Computed values

| Formula | Space group | expt. | Theory | Formation enthalpy [eV per atom] |
|---|---|---|---|---|
| tetragonal AlRh | P4/mmm | AlRh (Pm-3m): formation enthalpy -212.7 kJ/mol (powder, direct synthesis calorimetry) | r²SCAN | -1.2 |
| orthorhombic BiCdP | I2_12_12_1 | - | LDA | 0.1 |